Formula; Space group; Method; Remark; Result; observed
Pd; -; EAM (force field); -; "GH 49.39 GPa; Young's modulus E in the Hill approximation 136.6 GPa; elastic stiffness constant C11 232.8 GPa; elastic stiffness constant C12 175.7 GPa; elastic stiffness constant C44 71.30 GPa"; shear modulus 44 GPa (ultrasonic pulse-echo overlap), Young's modulus 121 GPa (isotropic mean value), C11 227 GPa (fcc, 300 K), C12 176 GPa (single crystal, 300 K), C44 71.6 GPa (single crystal, 298 K)
Sn2CoCr; P2/m; MACE-MPA-0 (machine-learned potential); -; "GH 51.16 GPa; Young's modulus E in the Hill approximation 130.9 GPa; VRH Poisson's ratio 0.280; polycrystalline longitudinal sound velocity 4.583 km/s; isotropic aggregate VS 2.534 km/s; Debye temperature from elastic wave velocities 319.9 K"; -
Ni2Pd; P-3m1; EAM (force field); -; "GH 53.34 GPa; Young's modulus E in the Hill approximation 142.5 GPa; elastic stiffness constant C11 233.2 GPa; elastic stiffness constant C12 108.4 GPa; elastic stiffness constant C13 92.01 GPa; elastic stiffness constant C33 248.2 GPa"; -
YZrFe2Co2; Imm2; MACE-MPA-0 (machine-learned potential); -; "GH 40.00 GPa; Young's modulus E in the Hill approximation 107.8 GPa"; -
In5PAs4; I-4; GGA-PBEsol; doubtful; "GH 24.44 GPa; Young's modulus E in the Hill approximation 64.26 GPa; elastic stiffness constant C11 85.07 GPa; elastic stiffness constant C12 41.32 GPa; elastic stiffness constant C13 46.85 GPa; elastic stiffness constant C33 79.72 GPa"; -
Nb8CN7; C2/m; PET-OMAD-S (machine-learned potential); -; "GH 169.5 GPa; Young's modulus E in the Hill approximation 426.9 GPa; VRH Poisson's ratio 0.260; polycrystalline longitudinal sound velocity 7.863 km/s; isotropic aggregate VS 4.481 km/s; Debye temperature from elastic wave velocities 677.3 K"; -
In3Mg; Pm-3m; CHGNet 0.3.0 (machine-learned potential); -; "GH 0.84 GPa; Young's modulus E in the Hill approximation 2.50 GPa; elastic stiffness constant C11 28.57 GPa; elastic stiffness constant C12 24.48 GPa; elastic stiffness constant C44 0.42 GPa; VRH Poisson's ratio 0.484"; -
HfZr7N8; C2/m; MACE-MPA-0 (machine-learned potential); -; "GH 128.2 GPa; Young's modulus E in the Hill approximation 329.0 GPa; VRH Poisson's ratio 0.283; polycrystalline longitudinal sound velocity 7.314 km/s; isotropic aggregate VS 4.022 km/s; Debye temperature from elastic wave velocities 580.3 K"; -